Calculated properties

With PET-MAD-S 1.6 (machine-learned potential), we obtain for ScBaSiF (space group P4/nmm, no. 129) (remark: without LO-TO splitting) a highest-frequency Γ mode without LO–TO splitting of 304 1/cm.
Calculations on delafossite InAgO₂ (uniaxial strain ∥ [112̄0]: +1%) with DFT-r2SCAN (remark: without LO-TO splitting) yield a highest-frequency Γ mode without LO–TO splitting of 608 1/cm. As measured, unstrained InAgO2 (3-layer polytype, R-3m) has a highest zone-centre phonon of 614 cm⁻¹ (powder, Raman).
Calculations on SnMnSr₂O₆ (space group I4/m, no. 87) (-2.4% (001) biaxial strain) with DFT-PBEsol (remark: without LO-TO splitting) yield a highest-frequency Γ mode without LO–TO splitting of 787 1/cm.
Calculations on Cu₂Mg₂Cd (space group I4/mmm, no. 139) with DFT-HSE06 (remark: without LO-TO splitting) yield a highest-frequency Γ mode without LO–TO splitting of 334 1/cm.
With r2SCAN+D3(BJ), we obtain for MoSTe (space group Cm, no. 8) (uniaxial strain ∥ [010]: -1.5%) (remark: without LO-TO splitting) a highest-frequency Γ mode without LO–TO splitting of 416 1/cm.
Calculations on MgCa₂S₃ (space group Cc, no. 9) (constrained to the Ca₂MgSe₃ lattice) with DFT-r2SCAN (remark: without LO-TO splitting) yield a highest-frequency Γ mode without LO–TO splitting of 254 1/cm.
Calculations on L21 InPd₂Gd (-1% (001) biaxial strain) with PET-OMat-S (machine-learned potential) (remark: without LO-TO splitting) yield a highest-frequency Γ mode without LO–TO splitting of 131 1/cm.
With DFT (LDA), we obtain for Sc2SnSb (space group R-3m) (remark: without LO-TO splitting) a highest-frequency Γ mode without LO–TO splitting of 254 1/cm.
Calculations on YAsV₂O₈ (space group I4̄m2, no. 119) with PET-OMat-S (machine-learned potential) (remark: without LO-TO splitting) yield a highest-frequency Γ mode without LO–TO splitting of 881 1/cm.
With DFT-PBEsol, we obtain for AlGa₂NSb₂ (space group I4̄m2, no. 119) (remark: without LO-TO splitting) a highest-frequency Γ mode without LO–TO splitting of 563 1/cm.
Calculations on VScO₄ (space group P2/c, no. 13) with r2SCAN+D3(BJ)-ATM (remark: without LO-TO splitting) yield a highest-frequency Γ mode without LO–TO splitting of 868 1/cm. In the lab, VScO4 (I41/a) shows a highest zone-centre phonon of 826.1 cm⁻¹ (powder, Raman).
Calculations on CdHg4Se2Te3 (space group I-4m2) with Stillinger-Weber (force field) (remark: without LO-TO splitting) yield a highest-frequency Γ mode without LO–TO splitting of 204 1/cm.